First-principles data

DFT-PBEsol predicts that cubic Rb₂PdH₆ [Fm3̄m] has a low-frequency dielectric constant of 5.8. DFT-PBEsol predicts that tetragonal TiGa₂Al₃ [P4̄m2] has an enthalpy of formation of -0.24 eV per atom. DFT-r2SCAN gives RbInO2 [R-3m] (on the lattice of KInO2) (remark: without LO-TO splitting) a highest-frequency Γ mode without LO–TO splitting of 516 1/cm. DFT-PBEsol gives trigonal ordered Ga₀.₂₅Al₀.₇₅P [P3m1] a low-frequency dielectric constant of 11.1. DFT (LDA) predicts that monoclinic ordered In₀.₇₅Al₀.₂₅Sb₀.₂₅P₀.₂₅As₀.₅ [Cm] has a minimum optical phonon frequency ω_min at the Γ point (imaginary modes negative) of 35.82 1/cm. DFT (LDA) predicts that BaAl [Cmcm] has a D(E) averaged from about 0.2 eV below to about 0.2 eV above E_F of 1.185 states/eV per atom and a Fermi-surface average of v_F of 2.755 10⁵ m/s. DFT-r2SCAN predicts that Hg2SeTe [P3m1] (+1.5% uniaxial strain along [1-100]) has a minimum optical phonon frequency ω_min at the Γ point (imaginary modes negative) of 15.85 1/cm. DFT-r2SCAN gives LiAgInCl3 [Imm2] (remark: doubtful: the cell and its end members may not have kept one structure) a mixing energy relative to Li₂InCl₃ and Ag₂InCl₃ in the Immm structure of 4.643 meV per atom. GW (G0W0@r2SCAN) predicts that tetragonal ordered In₀.₂₅Al₀.₇₅P₀.₅Sb₀.₅ [P4̄m2] (at the lattice parameters of InGa₃P₂Sb₂) has a theoretical minimum direct energy gap of 1.877 eV. WC predicts that orthorhombic LiCaZn₄Ga₂Al₂ [C222] has an enthalpy of formation of -0.18 eV per atom. LAK gives gamma-Si3N4 [Fd-3m] (+4.5% uniaxial strain along [111]) a volume per atom of 8.6 Å³/atom. Experimentally, unstrained Si3N4 (P63/m) has a volume of 10.39 Å³/atom (150 K, diffraction). DFT-HSE06 gives monoclinic PbCd₂ZnSe₄ [Pm] (remark: without LO-TO splitting) a highest-frequency Γ mode without LO–TO splitting of 208 1/cm.